Calculated properties

Compound & Symmetry & System & Method & Remark & Result & measured \\
\hline
Ga5P2As3 & I-4m2 & neutral Ga vacancy (next to 4 P), 30-atom cell & MS2 & doubtful: the moment doesn't fit the electron count, so bands are partly filled on this k-mesh & total magnetization of the cell 2.53 μB; highest spin moment of any atom 0.180 μB & - \\
LaHg2(11-20) slab & No. 191 & 12.5 Å slab & WC & - & work function 3.9 eV & - \\
Bi2Se & P-3m1 & P substituting for Se (6-fold site), 1 in 12 & GGA-PBEsol & - & DOS near E_F (about ±0.4 eV) 0.565 states/eV per atom & - \\
Pt3GeSi & Cmcm & Sn substituting for Ge, 1 in 6 & GGA-PBEsol & - & substitution energy 0.5 eV & - \\
BaCd2SbBi(11-20) slab & No. 156 & 9.9 Å slab & GGA-PBE & - & electron affinity 3.3 eV & - \\
NaTaO3 & No. 161 & - & GGA-PBE & - & formation energy -2.8 eV/atom & NaTaO3 (orthorhombic perovskite, Pnma): formation enthalpy = -1378 kJ/mol (powder, 298 K, oxide melt solution calorimetry with thermochemical cycle) \\
HfZrO4(010) slab & No. 11 & 5.4 Å slab & HSE06@PBE & - & ionization energy 7.0 eV & - \\
RuIr(11-20) slab & No. 166 & 4.0 Å slab & GGA-PBEsol & - & γ_surf 3.3 J/m^2 & - \\
TaMoN2 & P-6m2 & neutral Mo vacancy, 36-atom cell, from the pure elements & GGA-PBE & doubtful: it includes the strain energy of another functional's geometry & formation energy -1.3 eV & - \\
LaIr2Si2 & P4/nmm & (100) surface, 6.3 Å film & GGA-PBEsol & - & calculated VBM–CBM gap 0.0 eV & bulk LaIr2Si2 (P4/nmm): band gap = 0 eV (a metal, no gap) \\
skutterudite IrSb3 & - & S replacing Sb, substituted fraction x = 1/24 & r²SCAN & - & lattice constant a 9.301 angstrom; average bond length at the dopant site (4 nearest neighbors) 2.736 angstrom; volumetric strain based on volume per atom -0.859 % & - \\
alpha-LiSiNO & - & neutral O self-interstitial, 32-atom cell, chemical potentials of the pure elements & SevenNet-0 (machine-learned potential) & - & formation energy 1.3 eV & - \\
BaN2(010) slab & No. 15 & 4.4 Å slab & r²SCAN & - & DOS near E_F (about ±0.2 eV) 0.561 states/eV per atom & - \\
Y2TaNbO8 & No. 5 & - & MACE-MPA-0 (machine-learned potential) & - & cell volume per atom 13 Å^3/atom & - \\
2H-WSSe & - & free-standing 2D crystal, 2-layer stack & r²SCAN+D3(BJ) & - & calculated direct gap E_g,dir 1.216 eV & WSSe (alloy, P63/mmc): optical gap = 1.77 eV (1 layer, micro-photoluminescence peak) \\
β-NiAl & - & neutral B interstitial defect, simulation box of 32 atoms & r²SCAN & - & largest host-atom relaxation distance 0.392 angstrom & - \\
In2Ga2SSe3 & No. 156 & Zn replacing In (next to 1 Ga and 3 Se), substituted fraction x = 1/8 & GGA-PBE & doubtful: it includes the strain energy of another functional's geometry & substitution energy 0.5 eV & - \\
MoFePt2(110) slab & No. 123 & 3.8 Å slab & GGA-PBE & doubtful: it includes the strain energy of another functional's geometry & γ_surf 2.4 J/m^2 & - \\
NbSbI & No. 187 & - & MS2 & - & DOS near E_F (about ±0.4 eV) 0.645 states/eV per atom & - \\
Ca3AsCl3 & Pm-3m & - & r²SCAN & - & lattice constant a 5.751 angstrom & a = 5.76 Å \\
W3Ge2Si4 & C2/m & Ga substituting for Si (next to 1 Ge, 4 Si and 5 W), 6.25% Ga & GGA-PBEsol & - & lattice constant a 12.15 angstrom; cell parameter along the b axis 4.579 angstrom; lattice parameter c 4.593 angstrom; average bond length at the dopant site (10 nearest neighbors) 2.661 angstrom; volumetric strain based on volume per atom 0.422 % & - \\
rhombohedral Al4C3(10-11) slab & No. 166 & 14.4 Å slab & GGA-PBE & - & γ_surf 1.5 J/m^2 & - \\
ZrSiC2(11-20) slab & No. 186 & 6.7 Å slab & GGA-PBEsol & - & γ_surf 1.5 J/m^2 & - \\
LaSi2NbO8(100) slab & No. 119 & 6.9 Å slab & HSE06@PBE & - & electron affinity 3.8 eV & - \\
InSb-I & - & neutral Sb vacancy, In-rich environment, 32 atoms per supercell & r²SCAN & - & formation energy 2.5 eV & - \\
Sc2Ge2Se5 & P-3m1 & - & rev-vdW-DF2 & - & formation energy -1.0 eV/atom & - \\
ZnHfO3(11-20) slab & No. 161 & 5.3 Å slab & GGA-PBEsol & - & electron affinity 3.9 eV & - \\
HfNb2VC4 & No. 160 & - & GGA-PBE & - & calculated VBM–CBM gap 0.0 eV & - \\
trigonal Cs3Sb2Br9 & No. 164 & Ge replacing Sb, substituted fraction x = 1/4 & r²SCAN & doubtful: the moment doesn't fit the electron count, so bands are partly filled on this k-mesh & total magnetization of the cell 0.556 μB; highest spin moment of any atom 0.090 μB & - \\
ZrVS4 & - & free-standing 2D crystal & MACE-MPA-0 (machine-learned potential) & - & average two-dimensional elastic modulus E_2D 67.40 N/m & - \\
ScRuP & No. 189 & neutral P vacancy (next to 3 Ru and 6 Sc), simulation box of 27 atoms & GGA-PBE & - & average outward displacement of the defect's nearest neighbors 0.001 angstrom; largest host-atom relaxation distance 0.192 angstrom & - \\
WMo(100) slab & No. 65 & 9.4 Å slab & optB86b-vdW & - & work function 4.3 eV & - \\